Calculated properties

InTlS$_2$ (R-3m, #166)
functional: rev-vdW-DF2
atomic volume: 24 Å3/atom
measured: volume 23.39 Å³/atom (diffraction)